When Ni2 Sc1 Si2 (I4/mmm) is calculated with LDA, the atomic volume is 13.2 Å^3/atom. We ran HSE06 on Cu1 S1 Sb1 (Pnma) (on the lattice of CuSbSe) and found that its computed minimum direct energy gap is 0.776 eV. When InAlAsSb (P2221) is calculated with HSEsol, the computed energy band gap is 0.85 eV. When ordered ZnSe0.5Te0.5 (R3m) is calculated with r²SCAN+D4 (remark: doubtful: it includes the strain energy of another functional's geometry), the relative total energy (P3m1 phase taken as zero) is -5.40 meV atom⁻¹. When Ga4 In1 Rh1 Y1 (P4/mmm) is calculated with SevenNet-0 (machine-learned potential), the atomic volume is 19.4 Å^3/atom. When NbTe (P-6m2) is calculated with optB88-vdW, the lowest ω_opt(Γ) (< 0 if imaginary) is 212.3 cm^-1. We ran PET-OMat-S (machine-learned potential) on B3 AlAs (+0.75% biaxial strain in the (110) plane) and found that its mean phonon thermal conductivity κph at a temperature of 300 K is 74.21 W/(m·K) and its κl,avg (300 K, no isotope scattering) is 74.21 W/(m·K). Experiment gives unstrained AlAs (sphalerite, F-43m) a thermal conductivity of 84 W/(m K) (300 K). When BaAsSi (P-6m2) is calculated with PBEsol, the bulk modulus B is 47 GPa. When Ag3 P1 S4 (I-42m) is calculated with PET-OMAD-S (machine-learned potential), the arithmetic mean of the Voigt and Reuss shear moduli is 15.08 GPa, the Young's modulus E in the Hill approximation is 41.96 GPa, the elastic constant C11 is 79.26 GPa, the elastic constant C12 is 58.26 GPa, the elastic constant C13 is 56.44 GPa and the elastic constant C33 is 77.26 GPa. We ran r2SCAN on Ga2 Gd1 Ir2 (I4/mmm) and found that its lowest ω_opt(Γ) (< 0 if imaginary) is 78.87 cm^-1. When Mg2Zn3Se4Te (Imm2) is calculated with HSE06, the computed energy band gap is 2.24 eV. We ran HSE06 on C3 Hf1 Nb2 Ta3 (P3m1) (remark: doubtful) and found that its mean density of states in a window of roughly ±0.2 eV centred on EF is 0.363 states/eV per atom. When Bi2 Ga7 P3 Sb2 (R3m) is calculated with PET-OMat-S (machine-learned potential) (remark: without LO-TO splitting), the highest Γ-point phonon frequency is 334 cm^-1. We ran AFQMC on CuI (P-3m1) and found that its cohesive energy is 2.810 eV/atom. Experiment gives CuI (F-43m) a cohesive energy of 125 kcal/mol (thermochemical cycle). We ran HSE06 on WPtRh (P4/nmm) (on the lattice of WPtCu) (remark: without LO-TO splitting) and found that its highest Γ-point phonon frequency is 281 cm^-1. We ran HSE06 on Bi1 Ge1 Mg2 P3 Si1 (P1) and found that its computed energy band gap is 1.48 eV. We ran r2SCAN on C2 F4 Lu3 Sc1 (Cm) and found that its lattice parameter b is 3.413 Å, its length of lattice vector c is 5.905 Å, its volumetric mass density is 7.516 g/cc, its mean NN distance is 2.284 Å and its β (conventional cell) is 97.65 degrees. We ran r2SCAN on Al1 Sb1 (P63/mmc) (+2% biaxial strain in the (0001) plane) (remark: without LO-TO splitting) and found that its highest Γ-point phonon frequency is 310 cm^-1. As measured, unstrained Al1 Sb1 (F-43m) has a highest zone-centre phonon of 319 cm⁻¹ (infrared reststrahlen reflectivity). When Co1 Ir1 Nb10 (C2/m) is calculated with optB88-vdW (remark: doubtful: it includes the strain energy of another functional's geometry), the ΔHf is -0.14 eV/atom. When Ag2CoSn (P63/mmc) (on the lattice of Mg2CoSn) is calculated with HSE06, the computed energy band gap is 0.00 eV. We ran PBEsol on ordered Ga0.75Al0.25 (Pm-3m) and found that its atomic volume is 17.2 Å^3/atom. When CaTiB4 (P6/mmm) is calculated with PBEsol, the atomic volume is 10.0 Å^3/atom. We ran PBEsol on La1 Mg2 Pt2 (I4/mmm) and found that its bulk modulus B is 92 GPa. We ran PBEsol on Al1 C1 Hf2 In1 (P4/mmm) and found that its bulk resistivity × MFP, basal plane is 12.61 10⁻¹⁶ Ω m², its product of resistivity and electron mean free path along the c direction is 10.07 10⁻¹⁶ Ω m², its Poisson's ratio (Hill) is 0.370, its isotropic aggregate VP is 4.407 km s⁻¹, its vt (polycrystal) is 2.000 km s⁻¹ and its elastic Debye temperature θD is 263.3 K.